First-principles data

Task: estimate the r2SCAN result for chromium(II) sulfide [Cmcm].
Answer: E_f -0.82 eV per atom
When CrS (phase not stated) is measured, the formation enthalpy is -155.7 kJ/mol, or -0.8069 eV/atom (298 K).

Q: What does r2SCAN give for the (110) facet of Sc2Mn3Co [Cmcm]?
A: The E_surf is 1.60 J m-2.

Q: What does r2SCAN give for ReCoCu2AuGe [Cm]?
A: The E_f is 0.02 eV per atom.

Q: What does r2SCAN give for tetragonal cesium azide?
A: The bulk elastic modulus is 18 GPa.
Experiment gives it a bulk modulus of 18 GPa.

Q: What does r2SCAN give for the (11-1) facet of Mg3MoN4 [C2]?
A: The E_surf is 1.50 J m-2.

Q: What does r2SCAN+rVV10 give for TiVO4(NO3) [P21/m]?
A: The mass density is 2.80 g/cm³, the formation energy ΔEcp relative to the most competing phases is 51 meV atom⁻¹ and the cohesive energy (E_coh) is 5.39 eV per atom.

Q: What does r2SCAN+U give for titanium(III) oxide [P21]?
A: The mean atomic volume is 11.2 Å3/atom.
Measurements on Ti2O3 (R-3c) find a volume of 10.53 Å³/atom (diffraction).

Q: What does r2SCAN+rVV10 give for AlCrO4F [Pnnm]?
A: The E_f is -2.51 eV per atom.

Task: estimate the r2SCAN result for HgAs2S4 [C2].
Answer: calculated energy gap 1.90 eV

Q: What does r2SCAN+rVV10 give for the (120) facet of BNO4 [Pbcm]?
A: The E_surf is 0.17 J m-2.

Q: What does r2SCAN give for CuInO [P3]?
A: The mean atomic volume is 13.8 Å3/atom.

Q: What does r2SCAN give for LiAl2H7 [C2/c]?
A: The mean atomic volume is 8.3 Å3/atom.

Task: estimate the spin-polarised G0W0@r2SCAN (with r2SCAN+U's spin-orbit coupling added) result for RbFeSiO4 [P63] (start: r²SCAN).
Answer: Eg (r²SCAN+G₀W₀+SOC) 5.24 eV, conduction band edge spin splitting (r2SCAN+G0W0 with SOC) 0.00 eV and energy of the lowest unoccupied d level above the conduction band minimum (G0W0 on r2SCAN, with SOC) 0.00 eV

Q: What does r2SCAN give for magnesium polonide [P63mc] (type: NiAs)?
A: The relative total energy ΔE of the NiAs-type polymorph is 53 meV atom⁻¹.

Q: What does r2SCAN+rVV10 give for Ni11IrTa6Te12 [Cm]?
A: The mean atomic volume is 19.9 Å3/atom.

Q: What does r2SCAN give for the (312) facet of Mn2GaGe [I4/mmm]?
A: The E_vac − EF is 4.31 eV.

Task: estimate the HSE06 result for RbPaN2 [R-3m].
Answer: calculated energy gap 3.09 eV

Q: What does r2SCAN give for Au4ZnGa7 [P-43m]?
A: The mass density is 9.84 g/cm³, the formation energy ΔEcp relative to the most competing phases is -3 meV atom⁻¹, the cohesive energy (E_coh) is 3.13 eV per atom and the DOS(EF) is 0.29 per eV per atom.

Task: estimate the r2SCAN result for Co2RhSi [P-3m1].
Answer: mass density 8.41 g/cm³, formation energy ΔEcp relative to the most competing phases 48 meV atom⁻¹, cohesive energy (E_coh) 5.28 eV per atom and DOS(EF) 0.46 per eV per atom

Q: What does the RPA on a reaction (on r2SCAN's orbitals, with some energies from r2SCAN+rVV10) give for tin(II) chloride phosphate [P-1] (remark: from its rivals)?
A: The average potential for lithium uptake down to 1.5 V in the random phase approximation is 2.60 V.

Task: estimate the r2SCAN+rVV10 result for CrIr2O7 [P-1].
Answer: E_f -1.22 eV per atom

Q: What does r2SCAN+U give for MnFeIn2O6 [P31m]?
A: The energy lowering from the trial's own spin structure to the most stable one found, whether collinear or non-collinear is 10.7 meV per magnetic atom, the energy lowering due to spin noncollinearity with the structure frozen is 9.7 meV per magnetic atom, the noncollinear (NCL) energy gain ΔE vs. the lowest collinear (CL) state is 10.7 meV per magnetic atom, the noncoplanar energy gain ΔE vs. the lowest collinear or coplanar spin arrangement is 0.0 meV per magnetic atom and the energy of the FM state above the lowest magnetic order (collinear or noncollinear) is 103 meV per magnetic atom.

Task: estimate the r2SCAN result for CuFe5N4 [P-4m2].
Answer: magnetization M 0.28 Bohr magnetons per atom

Task: estimate the r2SCAN result for Ti3N [P6222].
Answer: magnetization M 0.00 Bohr magnetons per atom

Q: What does r2SCAN+U give for ScTi3O6 [I213]?
A: The mean atomic volume is 11.2 Å3/atom.

Task: estimate the r2SCAN result for aluminum phosphate [P-1].
Answer: E_f -2.68 eV per atom
Experimentally, AlPO4 (phase not stated) has a formation enthalpy of -1733.8 kJ/mol (single crystal, 298 K).

Q: What does r2SCAN+rVV10 give for the (10-10) surface of Hg3Cd4Te6I2 [P3m1] (remark: may be polar)?
A: The E_surf is 0.31 J m-2.

Task: estimate the r2SCAN result for InAlSn3N4 [P1].
Answer: magnetization M 0.00 Bohr magnetons per atom

Q: What does r2SCAN+rVV10 give for In5As4P [R3m]?
A: The magnetization M is 0.00 Bohr magnetons per atom.

Task: estimate the r2SCAN+rVV10 result for HfRuTe4 [P21/m].
Answer: mass density 8.10 g/cm³, cohesive energy (E_coh) 4.46 eV per atom and DOS(EF) 0.70 per eV per atom

Task: estimate the r2SCAN result for Co3Cu5 [P4/mmm].
Answer: E_f 0.04 eV per atom

Q: What does r2SCAN+rVV10 give for YPtTiTe5 [P-3m1]?
A: The mean atomic volume is 28.4 Å3/atom.